{"compound": "OsAlO4", "space_group": "P21/c", "method": "MACE-MPA-0 (machine-learned potential)", "mean atomic volume [Å3/atom]": 10}
{"compound": "LaGaAsBi", "space_group": "C2221", "system": "at 2 GPa", "method": "r2SCAN", "mean atomic volume [Å3/atom]": 26}
{"compound": "Ba3SrMg2Si4O14", "space_group": "Cm", "system": "+1% uniaxial strain along [010]", "method": "HSE06", "mean atomic volume [Å3/atom]": 15}
{"compound": "Nb2SSeTe2", "space_group": "P3m1", "method": "rVV10", "mean atomic volume [Å3/atom]": 25}
{"compound": "ordered Mg3Ga0.5Al0.5", "space_group": "P4/mmm", "method": "LAK", "mean atomic volume [Å3/atom]": 20}
{"compound": "W2GaC", "space_group": "P63/mmc", "method": "PET-OMAD-S (machine-learned potential)", "mean atomic volume [Å3/atom]": 13}
{"compound": "Sr2TiSnO6", "space_group": "Pmm2", "method": "PBEsol", "mean atomic volume [Å3/atom]": 13}
{"compound": "TiNiCo2", "space_group": "P4/mmm", "system": "at 5 GPa", "method": "MACE-MPA-0 (machine-learned potential)", "mean atomic volume [Å3/atom]": 12}
{"compound": "Sn2PtS3Se3", "space_group": "P3m1", "system": "-0.5% uniaxial strain along [1-100]", "method": "HSE06+D3", "mean atomic volume [Å3/atom]": 23}
{"compound": "Ir3Co4Rh", "space_group": "P4mm", "system": "at 3 GPa", "method": "SevenNet-0 (machine-learned potential)", "mean atomic volume [Å3/atom]": 12}
{"compound": "Hf2Pd3Au4", "space_group": "C2/m", "method": "PET-MAD-S 1.6 (machine-learned potential)", "mean atomic volume [Å3/atom]": 17}
{"compound": "PbAg2GeO4", "space_group": "I222", "method": "SCAN", "mean atomic volume [Å3/atom]": 15}
{"compound": "Nb4Zn3", "space_group": "P6/mmm", "method": "PBEsol", "mean atomic volume [Å3/atom]": 16}
{"compound": "Cr2Se2ClI", "space_group": "Pmm2", "method": "r2SCAN+rVV10", "mean atomic volume [Å3/atom]": 24}
{"compound": "CdHfF6", "space_group": "P4/mmm", "system": "-2.25% biaxial strain in the (001) plane", "method": "PBEsol", "mean atomic volume [Å3/atom]": 19}
{"compound": "V2MoO8", "space_group": "C2/m", "system": "at 4 GPa", "method": "PET-OMAD-S (machine-learned potential)", "mean atomic volume [Å3/atom]": 12, "experiment": "V2MoO8 (Cmm2) at ambient pressure: volume 13.18 Å³/atom (diffraction)"}
{"compound": "Ta3NbFe4Co4Ga4", "space_group": "P-43m", "system": "at 6 GPa", "method": "PET-OMat-S (machine-learned potential)", "mean atomic volume [Å3/atom]": 13}
{"compound": "ZrSiS4", "space_group": "I41/amd", "system": "at 2 GPa", "method": "r2SCAN", "mean atomic volume [Å3/atom]": 21}
{"compound": "Sr2Nb2O7", "space_group": "Cmc21", "method": "PBEsol", "mean atomic volume [Å3/atom]": 14, "experiment": "volume 13.58 Å³/atom (diffraction)"}
{"compound": "Zn2PN3", "space_group": "Cmce", "method": "PET-OMAD-S (machine-learned potential)", "mean atomic volume [Å3/atom]": 10}
{"compound": "MnFe14Al", "space_group": "Cmmm", "system": "+1.5% uniaxial strain along [001]", "method": "PBEsol", "mean atomic volume [Å3/atom]": 11}
{"compound": "TaMoN", "space_group": "P4/nmm", "system": "at 3 GPa", "method": "BEEF-vdW", "mean atomic volume [Å3/atom]": 12, "experiment": "TaMoN (P4/nmm) at ambient pressure: volume 12.34 Å³/atom (diffraction)"}
{"compound": "BiSbTe3", "space_group": "R3m", "method": "r2SCAN", "mean atomic volume [Å3/atom]": 33}
{"compound": "ZrS2O8", "space_group": "C2/m", "method": "LDA", "remark": "doubtful: it relaxed to a cell whose proportions differ from the given one's by over 8%", "mean atomic volume [Å3/atom]": 11, "experiment": "ZrS2O8 (Pnma): volume 11.60 Å³/atom (diffraction)"}
{"compound": "TiRuBr6", "space_group": "P-31m", "system": "+1% biaxial strain in the (0001) plane", "method": "r2SCAN+rVV10", "mean atomic volume [Å3/atom]": 28}
{"compound": "TiZn7", "space_group": "Fm-3m", "method": "AM05", "mean atomic volume [Å3/atom]": 14}
{"compound": "Be3Zn3Se4Te2", "space_group": "P3m1", "method": "PBEsol", "mean atomic volume [Å3/atom]": 21}
{"compound": "NbSn2Se2S4", "space_group": "C2/m", "method": "rVV10", "mean atomic volume [Å3/atom]": 24}
{"compound": "Nb10Pb7", "space_group": "P-31m", "method": "PBEsol", "mean atomic volume [Å3/atom]": 21}
{"compound": "ordered Sn0.375Ge0.4375Si0.1875", "space_group": "Pm", "method": "PBEsol", "mean atomic volume [Å3/atom]": 26}
{"compound": "chalcopyrite cadmium germanium phosphide", "method": "MACE-MPA-0 (machine-learned potential)", "mean atomic volume [Å3/atom]": 23, "experiment": "volume 22.15 Å³/atom (diffraction)"}
{"compound": "Hf4InSn", "space_group": "Cmmm", "method": "GAM", "mean atomic volume [Å3/atom]": 22}